Formula & Symmetry & Case & Theory & Remark & Result & experimental value \\
\hline
WMo3S4Te4 & P3m1 & Fe substituting for Mo (site 1 of 3), 1 in 9 & r²SCAN+rVV10 & doubtful: the moment doesn't fit the electron count, so bands are partly filled on this k-mesh & computed gap between the highest occupied and lowest unoccupied levels 0.000 eV & - \\
IrWO5 & Amm2 & neutral tungsten vacancy defect (Vac_W), supercell of 28 atoms & r²SCAN & - & density of electronic states g(E) within roughly 0.4 eV on either side of the Fermi level 0.450 states/eV per atom & - \\
MoReS4 & Cm & free-standing 2D crystal, number of layers: 2 & PBE+D3(BJ) & - & cleavage energy 0.59 J m-2 & - \\
tetragonal potassium bifluoride & - & - & GGA-PBEsol & - & ΔEf -2.33 eV per atom & formation enthalpy -221.72 kcal/mol, or -2.4037 eV/atom (α, 298 K) \\
Ga2AlAs2Sb & I-4m2 & - & PET-OMat-S+D3(BJ) (machine-learned potential) & - & incompressibility 62 GPa & - \\
YScAlInN4 & Pmm2 & - & PET-OMat-S+D3(BJ) (machine-learned potential) & doubtful: the cell and its end members may not have kept one structure & YScIn2N4–YScAl2N4 mixing energy (Pmm2 endmembers as reference) 91.95 meV atom⁻¹ & - \\
Rh2Sn & Pnma & (010) surface plane, d_slab = 8.4 Å & r²SCAN & - & density of electronic states g(E) within roughly 0.2 eV on either side of the Fermi level 0.793 states/eV per atom & - \\
W3MoS5Se3 & P3m1 & arsenic-for-selenium substitution (As_Se) (site 1 of 3), on 1 of 9 sublattice sites & PBE+D3(BJ) & - & energy of substitution 1.47 eV & - \\
GeSiC2 & P-4m2 & neutral carbon vacancy defect (Vac_C), 32 atoms per supercell, pure elements as reference & PET-OMat-S+D3(BJ) (machine-learned potential) & - & defect formation energy 2.96 eV & - \\
potassium sulfide & Fm-3m & (111) surface plane, d_slab = 12.5 Å & vdW-DF-cx & - & E_vac − E_CBM 0.30 eV & - \\
titanium diselenide & C2/m & - & PBE+D3(BJ) & - & V/N 20.5 Å^3/atom & TiSe2 (P-3m1): volume 21.60 Å³/atom (diffraction) \\
MgZnO2 & R-3m & neutral oxygen vacancy defect (Vac_O), supercell of 28 atoms & PBE+D3 & - & computed largest eigenvalue gap in the neighborhood of the Fermi level 2.422 eV; computed gap between the highest occupied and lowest unoccupied levels 2.422 eV & Mg0.5Zn0.5O (alloy): band gap 4.5 eV (film, metastable solid solution) \\
zincblende SiGe & - & (110) surface plane, 17.6 Å film with H-terminated surfaces & GGA-PBEsol & - & ionization potential 4.38 eV & - \\
Y2AuCuSb4 & P-4m2 & neutral Au-on-Sb antisite (site 3 of 3), 32-atom cell & PW91 & - & density of electronic states g(E) within roughly 0.4 eV on either side of the Fermi level 0.317 states/eV per atom & - \\
Hf3N4 & Fd-3m & - & r²SCAN & - & mass density 10.72 g/cm³; nearest-neighbor distance averaged over all atoms 2.106 angstrom; lattice parameter a 9.016 angstrom; average distance from Hf to its 4 nearest neighbors 2.149 angstrom & Hf3N4 (cubic (c-Hf3N4), I-43d): density 13.06 g/cm³ \\
As2Sb2SeTeS4 & - & free-standing 2D crystal & GGA-PBEsol & - & ΔEf -0.12 eV per atom & - \\